Calculated properties

SevenNet-l3i5 (machine-learned potential) gives tetragonal CaLaZn [I4mm] (remark: without LO-TO splitting) a highest zone-center phonon frequency of 120 cm-1.

PET-OMat-S (machine-learned potential) predicts that tetragonal NbIr<sub>2</sub> [I4<sub>1</sub>/amd] (remark: without LO-TO splitting) has a highest zone-center phonon frequency of 255 cm-1.

DFT-PBEsol gives trigonal Ti<sub>6</sub>N<sub>2</sub>O [P-31m] (remark: without LO-TO splitting) a highest zone-center phonon frequency of 589 cm-1.

DFT-PBEsol predicts that orthorhombic magnesium orthogermanate (Mg<sub>2</sub>GeO<sub>4</sub>) [Fddd] (remark: without LO-TO splitting) has a highest zone-center phonon frequency of 771 cm-1. As measured, Mg2GeO4 (Fd-3m) has a highest zone-centre phonon of 777 cm⁻¹ (powder, Raman).

EAM (force field) gives monoclinic Ag<sub>3</sub>Al<sub>7</sub> [C2/m] (remark: without LO-TO splitting) a highest zone-center phonon frequency of 287 cm-1.

DFT-PBEsol gives tetragonal MnFe<sub>8</sub> [I4/mmm] (remark: without LO-TO splitting) a highest zone-center phonon frequency of 317 cm-1.

PET-OMat-S (machine-learned potential) predicts that tetragonal W<sub>8</sub>Mo [I4/mmm] (remark: without LO-TO splitting) has a highest zone-center phonon frequency of 235 cm-1.

SevenNet-l3i5 (machine-learned potential) gives tetragonal Ti<sub>4</sub>VN<sub>4</sub> [I4/m] (remark: without LO-TO splitting) a highest zone-center phonon frequency of 599 cm-1.

MACE-MPA-0 (machine-learned potential) predicts that tetragonal Au<sub>2</sub>Cu<sub>2</sub>SnBi [I4mm] (remark: without LO-TO splitting) has a highest zone-center phonon frequency of 162 cm-1.

DFT-PBEsol predicts that Pt3Pd2Zn4 [P-3m1] (remark: without LO-TO splitting) has a highest zone-center phonon frequency of 223 cm-1.

PET-OMAD-S (machine-learned potential) predicts that rhombohedral BaAu<sub>3</sub>Si [R3m] (remark: without LO-TO splitting) has a highest zone-center phonon frequency of 303 cm-1.

DFT-PBEsol predicts that monoclinic MnTi<sub>2</sub>S<sub>4</sub> [C2/m] (remark: without LO-TO splitting) has a highest zone-center phonon frequency of 387 cm-1.

SevenNet-l3i5+D3(BJ) (machine-learned potential) predicts that monoclinic InGa<sub>2</sub>AlS<sub>6</sub> [C2/c] (remark: without LO-TO splitting) has a highest zone-center phonon frequency of 390 cm-1.

PET-MAD-S 1.6 (machine-learned potential) gives monoclinic Hf<sub>2</sub>Zr<sub>2</sub>N<sub>3</sub> [C2/m] (remark: without LO-TO splitting) a highest zone-center phonon frequency of 556 cm-1.

DFT-PBEsol predicts that tetragonal Ti<sub>6</sub>RhCu [I4/mmm] (remark: without LO-TO splitting) has a highest zone-center phonon frequency of 301 cm-1.

PET-OMat-S (machine-learned potential) predicts that tetragonal TaRh<sub>8</sub> [I4/mmm] (remark: without LO-TO splitting) has a highest zone-center phonon frequency of 216 cm-1.

rVV10 gives monoclinic W<sub>2</sub>S<sub>3</sub>Te [C2/m] (remark: without LO-TO splitting) a highest zone-center phonon frequency of 397 cm-1.

MACE-MPA-0+D3(BJ) (machine-learned potential) predicts that monoclinic Ca<sub>5</sub>S<sub>4</sub>Se [C2/m] (remark: without LO-TO splitting) has a highest zone-center phonon frequency of 262 cm-1.

DFT-r2SCAN predicts that orthorhombic Rh<sub>2</sub>CoCu<sub>2</sub>Al<sub>5</sub> [Amm2] (remark: doubtful; without LO-TO splitting) has a highest zone-center phonon frequency of 359 cm-1.

DFT-PBEsol gives rhombohedral La<sub>3</sub>Y<sub>2</sub> [R-3m] (remark: without LO-TO splitting) a highest zone-center phonon frequency of 111 cm-1.

PET-MAD-S 1.6 (machine-learned potential) gives tetragonal Sc<sub>3</sub>AuIn<sub>2</sub> [P4/mmm] (remark: without LO-TO splitting) a highest zone-center phonon frequency of 208 cm-1.

DFT-PBEsol predicts that monoclinic Hf<sub>6</sub>C<sub>5</sub>O [C2/m] (remark: without LO-TO splitting) has a highest zone-center phonon frequency of 686 cm-1.

DFT-PBEsol gives tetragonal RhCu<sub>2</sub>In [I-4m2] (remark: without LO-TO splitting) a highest zone-center phonon frequency of 226 cm-1.

DFT-PBEsol gives hexagonal Sc<sub>3</sub>RuGa<sub>2</sub>Al<sub>3</sub> [P-62m] (remark: without LO-TO splitting) a highest zone-center phonon frequency of 381 cm-1.

PET-OMAD-S (machine-learned potential) gives VMo2 [P21/m] (remark: without LO-TO splitting) a highest zone-center phonon frequency of 274 cm-1.

PET-MAD-S 1.6 (machine-learned potential) predicts that orthorhombic V<sub>3</sub>Mo<sub>2</sub>Ru [Cmmm] (remark: without LO-TO splitting) has a highest zone-center phonon frequency of 301 cm-1.

DFT-PBEsol predicts that monoclinic SrYO [C2/m] (remark: without LO-TO splitting) has a highest zone-center phonon frequency of 515 cm-1.

DFT-r2SCAN predicts that orthorhombic Mn<sub>3</sub>Al<sub>2</sub>B<sub>2</sub> [Cmmm] (remark: doubtful; without LO-TO splitting) has a highest zone-center phonon frequency of 792 cm-1.

PET-OMAD-S (machine-learned potential) gives tetragonal TiRuAgAl [I-4m2] (remark: without LO-TO splitting) a highest zone-center phonon frequency of 320 cm-1.

PET-MAD-S 1.6 (machine-learned potential) predicts that PdAuAg [C2] (remark: without LO-TO splitting) has a highest zone-center phonon frequency of 176 cm-1.

DFT-PBEsol predicts that rhombohedral Cd<sub>4</sub>ZnS<sub>4</sub>Te [R3m] (remark: without LO-TO splitting) has a highest zone-center phonon frequency of 311 cm-1.

SevenNet-0 (machine-learned potential) gives monoclinic Pb<sub>4</sub>SnS<sub>3</sub>Se<sub>2</sub> [Cm] (remark: without LO-TO splitting) a highest zone-center phonon frequency of 192 cm-1.